Within DFT-HSE06, neutral interstitial titanium in Mg7TiH16 [Fm-3m] (24-atom cell) (remark: doubtful) is found to have a spin polarisation of the electronic states near the Fermi level of -58.60 %.
Within GW (G₀W₀@r2SCAN), a MgLaCuP2(11-20) slab [P3m1] (4.1 Å film) is found to have a calculated direct band gap of 2.491 eV.
Within DFT-r2SCAN, Mg2GeO4 [Imma] is found to have a unit-cell parameter a of 5.871 Å, a lattice parameter b of 5.891 Å and a lattice parameter c of 8.356 Å.
a ZrNi2Si2(100) slab [I4/mmm] (7.5 Å film) was studied in DFT-r2SCAN, where its E_surf equals 2.43 J/m^2.
Within DFT-PBEsol, copper substituting for lead in zero-dimensional perovskite Cs4PbBr6 (1 in 4) is found to have a calculated maximum bandgap in the neighbourhood of the Fermi energy of 2.963 eV and a calculated ε(lowest unoccupied) − ε(highest occupied) of 0.598 eV. As measured, undoped Cs4PbBr6 (R-3c) has an optical gap of 3.9 eV (Pb2+ A-band transition energy).
Within DFT-HSE06, Co substituting for Cu in Cu2CdSnTe4 [I-42m] (1 in 8) (remark: doubtful: the moment doesn't fit the electron count, so bands are partly filled on this k-mesh) is found to have a calculated maximum bandgap in the neighbourhood of the Fermi energy of 0.652 eV, a calculated ε(lowest unoccupied) − ε(highest occupied) of 0.000 eV, a net spin magnetic moment per cell of 2.75 μB and a largest single-site spin moment (m_max) of 2.530 μB.
Within DFT-PBEsol, Ti5NbCo4 [P4/mmm] is found to have a cell volume per atom of 13.5 A^3/atom.
MoNiB2 [Pnma] was studied in DFT-PBEsol, where its enthalpy of formation equals -0.45 eV per atom.
Within rVV10, neutral lithium in an interstitial position in Hg2TeBr3 [P21/c] (24-atom cell, from the pure elements) is found to have a ΔE_f of -1.51 eV.
Within DFT-HSE06, an Au5Ga2Ge2(110) slab [C2/m] (10.5 Å film) is found to have a calculated energy gap of 0.00 eV.
a CuMnBiSe3(010) slab [P21/m] (7.9 Å film) was studied in HISS (remark: not the ground state), where its VBM depth below vacuum equals 6.02 eV.
The (101) surface of RhPd4Zn5 [P4/mmm] (8.9 Å film) was studied in DFT-r2SCAN, where its E_surf equals 1.83 J/m^2.